## orthorhombic FeCoPtNi intermetallic (space group Pmmm, orthorhombic), -0.8% strain applied along the [001] axis
PBE results
net spin moment: 1.38 μ_B/atom
measured: unstrained Fe0.25Co0.25Ni0.25Pt0.25 (alloy, Fm-3m): saturation moment per atom 1.464 μB (magnetization isotherm at 50 K)

## orthorhombic Re3Co5 intermetallic (space group Pmm2, orthorhombic)
PW91 results
net spin moment: 0.62 μ_B/atom

## orthorhombic MnCoP (manganese cobalt phosphide) (space group Pnma, orthorhombic)
PW91 results
net spin moment: 0.95 μ_B/atom
measured: saturation moment per atom 1.01 μB (powder, magnetization)

## tetragonal CrFeHgZn intermetallic (space group P4mm, tetragonal), at 2 gigapascals
RPBE results
remark: not the ground state; doubtful: it relaxed to a cell whose proportions differ from the given one's by over 8%
net spin moment: 1.57 μ_B/atom

## orthorhombic MgLa12Fe6 intermetallic (space group Immm, orthorhombic)
PBE results
net spin moment: 0.10 μ_B/atom

## Cu3Au-type Pt3Mn, moments aligned ferromagnetically
PBE results
net spin moment: 1.07 μ_B/atom
measured: Pt3Mn (Cu3Au type, Pm-3m): saturation moment per atom 1.03 μB (77 K)

## KEuHfWO6 (space group F-43m)
LAK results
net spin moment: 0.69 μ_B/atom

## rutile-type iron(II) fluoride, (001)-plane biaxial strain: +2%
PBE results
remark: doubtful: it relaxed to a cell whose proportions differ from the given one's by over 8%
net spin moment: 0.00 μ_B/atom
measured: FeF2 (amorphous): saturation moment per atom 1.3 μB (film, approximate; saturated at high field, below 21 K, magnetization)

## cubic dicobalt silicide (Co2Si) (space group Fm-3m, cubic), moments aligned ferromagnetically
PBE results
net spin moment: 0.17 μ_B/atom

## CuF2, sheet
rSCAN results
net spin moment: 0.33 μ_B/atom

## hexagonal NbMnSi (niobium manganese silicide) (space group P-62m, hexagonal), (0001)-plane biaxial strain: +3%
LDA results
net spin moment: 0.17 μ_B/atom

## hexagonal RhCu intermetallic (space group P-6m2, hexagonal)
PBEsol results
remark: doubtful
net spin moment: 0.12 μ_B/atom

## CuFePt2F12 (space group P-1), -0.75% uniaxial strain along [100]
PBEsol results
net spin moment: 0.31 μ_B/atom

## hexagonal TlNiO2 (thallium nickel oxide) (space group P63/mmc, hexagonal)
r2SCAN results
net spin moment: 0.30 μ_B/atom

## cubic MoFe2Al intermetallic (space group Fm-3m, cubic)
r2SCAN results
remark: not the ground state; doubtful: the cell isn't fully relaxed
net spin moment: 0.65 μ_B/atom

## cubic ScLaCrGa6 intermetallic (space group F-43m, cubic)
PBE results
net spin moment: 0.19 μ_B/atom